Simulation summary

Task: estimate the SevenNet-0 (machine-learned potential) result for the hafnium titanium niobium nitride Hf2TiNbN4 (Cmmm).
Answer: polycrystalline shear modulus in the Voigt-Reuss-Hill approximation 93.95 GPa, modulus of elasticity (Hill average) 254.3 GPa, Hill-averaged Poisson ratio 0.353, aggregate compressional wave velocity V_P 6.334 km/s, transverse elastic wave velocity in the polycrystal 3.017 km/s and Debye temperature (elastic) 452.4 K

Task: estimate the DFT-PBE result for the scandium zinc thallium carbide ScZnTlC2 (P-4m2) (at 15 GPa).
Answer: volume 14.6 A^3/atom

Task: estimate the MACE-MPA-0 (machine-learned potential) result for the indium gallium aluminum nitride InGa3Al2N6 (P3m1).
Answer: polycrystalline shear modulus in the Voigt-Reuss-Hill approximation 90.78 GPa, modulus of elasticity (Hill average) 229.6 GPa, stiffness matrix element C11 313.7 GPa, stiffness matrix element C12 98.32 GPa, stiffness matrix element C13 70.68 GPa and stiffness matrix element C33 355.1 GPa

Q: What does PET-MAD-S 1.6 (machine-learned potential) give for Hg2STe (P3m1) (+2% biaxial strain in the (0001) plane, other dimensions held)?
A: The strain energy is 6.913 meV per atom and the mean in-plane stress (negative in compression) is 1.723 GPa.

Q: What does HSE06@PBE give for Pb2SbNbO6 (Amm2)?
A: The computed min. direct gap is 2.337 eV.

Task: estimate the DFT-PBEsol result for platinum monogermanide (PtGe) (P2_13).
Answer: volume 16.1 A^3/atom
In experiments on PtGe (Pnma), the volume is 16.14 Å³/atom (diffraction).

Q: What does SevenNet-0 (machine-learned potential) give for PdNiSi2 (Pmn21) (-3% uniaxial strain along [010]) (remark: doubtful: it relaxed to a cell whose proportions differ from the given one's by over 8%)?
A: The volume is 13.5 A^3/atom.

Task: estimate the DFT (LDA) result for the strontium hafnium titanium oxide Sr2HfTiO6 (Amm2) (-1% biaxial strain in the (001) plane) (remark: doubtful).
Answer: orientationally averaged effective hole mass (harmonic average) 1.329 mₑ

Q: What does PW91 give for ferroelectric LiTaO3 (R3c) (remark: doubtful)?
A: The orientationally averaged effective hole mass (harmonic average) is 1.977 mₑ.

Q: What does r²SCAN+rVV10 give for SnO (Pmn21) (-1% biaxial strain in the (010) plane)?
A: The frequency of the lowest Γ-point optical mode (negative values denote imaginary frequencies) is 103.1 cm-1.

Task: estimate the rSCAN result for the indium gold oxide InAuO (Cmme) (remark: doubtful: it includes the strain energy of another functional's geometry).
Answer: formation energy -0.36 eV per atom

Q: What does GFN1-xTB (tight binding) give for InGa3Al2P2As4 (P1)?
A: The volume is 23.0 A^3/atom.

Task: estimate the PBE+D3 result for indium monoantimonide (InSb) (-1% uniaxial strain along [111]).
Answer: strain energy 0.659 meV per atom and uniaxial stress (tension positive) -0.623 GPa

Q: What does DFT-PBEsol give for beta′-AgZn (Pm-3m) (remark: without LO-TO splitting)?
A: The top zone-centre optical mode is 161 cm-1.

Q: What does RPBE give for CdZnSeTe (P3m1)?
A: The frequency of the lowest Γ-point optical mode (negative values denote imaginary frequencies) is 35.70 cm-1.

Task: estimate the DFT-PBEsol result for the vanadium tungsten nitride V3W4N7 (P3m1) (+0.8% uniaxial strain along [0001]).
Answer: volume 9.4 A^3/atom